First-principles data

Task: estimate the r2SCAN+D3 result for RuGa$_{2}$ (No. 70).
Answer: a-axis lattice constant 4.703 Å, cell length b 8.134 Å and lattice parameter c 8.655 Å
Measurements on it find a = 8.19, c = 8.712 Å (orthorhombic TiSi2 type, ceramic, powder XRD, on the paper's own axes).

Task: estimate the r2SCAN+rVV10, harmonic result for 1T-ZrSe2 (P-3m1).
Answer: highest Γ phonon frequency (with NAC) 264 1/cm